Calculated properties

Formula  Space group  Case  measured  Theory  Remark  Result
GaBAl$_{6}$N$_{8}$  #216  -  -  PBEsol  -  volume 10.0 Å³ per atom
TlGeF$_{3}$  -  Tl-site Pb (PbTl) in a sheet, 1 out of 4  -  PBEsol  doubtful  ionization potential (IP) 3.83 eV
Hf$_{2}$S$_{2}$SeTe  #6  two-dimensional structure, 1 ML  -  rev-vdW-DF2  doubtful  ionization potential (IP) 5.22 eV
NbZrHfN$_{3}$  #5  -  -  PBE  -  N(E) within ~0.4 eV of E$_{F}$ 0.347 states/eV per atom
Zn$_{2}$Li$_{2}$PAs  #160  neutral vacant Li site (VLi) (10-fold site), +1.2% biaxial strain in the (0001) plane (cubic {111}), 24-atom supercell  -  LDA+U  -  calculated max. energy gap near E$_{F}$ 0.978 eV; calculated gap between the highest occupied and lowest unoccupied levels 0.000 eV
CoFeMo$_{3}$CrB$_{4}$  #6  -  -  SevenNet-l3i5 (machine-learned potential)  -  volume 10.1 Å³ per atom
4H-SnSe$_{2}$  -  two-dimensional structure, layer count 5  bulk SnSe2 (CdI2 type, P-3m1): smallest direct gap 1.62 eV (single crystal, 300 K, forbidden direct transitions, optical absorption edge)  HSE06@PBE  -  calculated minimum vertical band gap 1.227 eV
Ru$_{2}$WZr$_{3}$Si$_{3}$  #38  -  -  PET-OMAD-S (machine-learned potential)  -  bulk elastic modulus 185 GPa
CsI$_{3}$ (001) surface  #62  5.0 Å thick  bulk CsI3 (Pnma): band gap 1.79 eV (single crystal)  HSE06@PBE  -  calculated band gap E$_{g}$ 3.02 eV
Bi$_{2}$O$_{2}$Se (100) surface  #139  7.7 Å thick  -  r2SCAN  doubtful: it includes the strain energy of another functional's geometry  specific surface energy 0.52 J m⁻²
In$_{3}$Ru  #136  -  a = 7.003, c = 7.247 Å (diffraction)  r2SCAN  -  a 7.030 angstrom; length of lattice vector c 7.307 angstrom; mass per unit volume 8.195 g/cm³; avg. NN distance r$_{NN}$ 2.672 angstrom; smallest interatomic separation 2.655 angstrom
YB$_{6}$  #221  neutral Y interstitial (Y$_{i}$), 28-atom host supercell, Y-rich regime  -  LDA  doubtful  formation enthalpy 3.92 eV
Ti2PtAu  P4/mmm  (110) surface, 8.0 Å film  -  PBEsol  -  N(E) within ~0.2 eV of E$_{F}$ 1.126 states/eV per atom
Sb$_{4}$S$_{3}$Se$_{3}$  #31  two-dimensional structure, layer count 2  -  PBE+D3(BJ)  -  hole effective mass m$_{h}$* harmonically averaged over directions 0.605 m0
TiHf$_{3}$S$_{8}$  #10  neutral Ti interstitial (Ti$_{i}$), 24-atom supercell, elemental reference states  -  r2SCAN+D3(BJ)  doubtful  formation enthalpy -2.10 eV
SnGe$_{3}$Si$_{2}$N$_{8}$  #6  neutral vacant N site (VN) (site 4 of 8), periodic cell with 28 atoms  -  PBE  -  calculated gap between the highest occupied and lowest unoccupied levels 0.000 eV
InAl$_{2}$NP$_{2}$  #6  -  -  TPSS  -  calculated band gap E$_{g}$ 0.22 eV
SnGeO4  I-4m2  In substituting for Sn, 1 in 5  -  LDA  -  M$_{tot}$ per cell 1 Bohr magnetons; largest single-site spin moment (m$_{max}$) 0.165 Bohr magnetons
Ga2BAl3As6  P31m  -  -  GFN1-xTB (tight binding)  -  bulk elastic modulus 73 GPa
PdNi  R-3m  Zn substituting for Ni, 1 in 16  -  PBEsol  -  a 2.659 angstrom; length of lattice vector c 12.52 angstrom; mean dopant–neighbour distance over the 12 closest atoms 2.655 angstrom; relative change in mean atomic volume 0.553 %
BaMn2P2  I4/mmm  (101) surface, 7.2 Å film  -  PBEsol  -  vacuum work function 3.94 eV
TaSi2  -  (001) film, about 8 Å thick, with Al for the outermost Si  -  PBEsol  -  vacuum work function 3.18 eV
WTaN$_{2}$ (010) surface  #26  11.7 Å thick  -  PBE  -  N(E) within ~0.2 eV of E$_{F}$ 0.377 states/eV per atom
SiWN$_{2}$ (11$\bar{2}$0) surface  #156  4.3 Å thick  -  PBE  -  specific surface energy 2.08 J m⁻²